Rh5Co3 [P4/mmm]; GGA-PBEsol; theoretical energy band gap 0.0 eV
TiTa5Si8 [Amm2]; r²SCAN; theoretical energy band gap 0.0 eV
BiIrS [P2_13], uniaxially strained by -1.2% along [001]; DD-r2SCANH; theoretical energy band gap 1.2 eV
Ti4SeS3Te4 [Cm], on the lattice of Hf4SeS3Te4; r2SCAN+D3(BJ); theoretical energy band gap 0.0 eV
Ni5Pt2Fe2Mn [P4/mmm], uniaxially strained by +0.5% along [100]; GGA-PBEsol; theoretical energy band gap 0.0 eV
LiCu2Au [I-4m2], cell parameters taken from AuCu2Mg; BEEF-vdW; theoretical energy band gap 0.0 eV
elemental nitrogen (N) [C222_1], under an applied pressure of 1.5 GPa; HSE06+D3; theoretical energy band gap 9.1 eV [observed: N2 (Pa-3): optical gap = 8.5 eV (film, 6 K, VUV absorption)]
CH4N2Se [P-421m]; LDA; theoretical energy band gap 3.2 eV
PbZnY [P6_3/mmc], -1.5% (11-20) biaxial strain; WC; theoretical energy band gap 0.0 eV
AuIn5Sb6 [C222], cell parameters taken from In5GaSb6; HSE; theoretical energy band gap 0.0 eV
AsO2 [Pmna]; rMGGAC; theoretical energy band gap 0.0 eV
PtFeMnTi [Pmmm], uniaxially strained by +2.4% along [001]; PBEsol+DMFT; theoretical energy band gap 0.0 eV
tetragonal caesium tin bromide, +1.5% (001) biaxial strain; HSE; theoretical energy band gap 1.2 eV
cubic barium metatitanate, -2.4% (001) biaxial strain; HSE; theoretical energy band gap 3.2 eV [observed: unstrained BaTiO3 (Pm-3m): band gap = 3.41 eV (thermal gap from high-temperature equilibrium conductivity (above 600 C), conductivity minimum vs PO2)]
Al4Pd2Mn [R-3m], ferromagnetically ordered; r²SCAN; theoretical energy band gap 0.0 eV
W6Zr7O30 [P3], cell parameters taken from Ti7W6O30; HSE; theoretical energy band gap 0.0 eV
Cd7Ir3 [Im-3m], -1% (111) biaxial strain; r²SCAN; theoretical energy band gap 0.0 eV
Cu3CoTi4 [I4mm]; GGA-PBEsol; theoretical energy band gap 0.0 eV
CaAuZn [Pnma]; GGA-PBEsol; theoretical energy band gap 0.0 eV
Co5MoSi4 [P4/mmm]; GGA-PBEsol; theoretical energy band gap 0.0 eV
ZrAgNO [P4/mmm]; HSE; theoretical energy band gap 0.0 eV
V4Ag3CuO12 [Immm], -1.5% (001) biaxial strain; GGA-PBEsol; theoretical energy band gap 0.0 eV
Pt3HfSe5Te3 [P3m1]; LAK; theoretical energy band gap 0.0 eV
cubic double perovskite strontium aluminum niobate, +2.25% equibiaxial strain in (111), other strain components zero; GGA-PBEsol; theoretical energy band gap 2.9 eV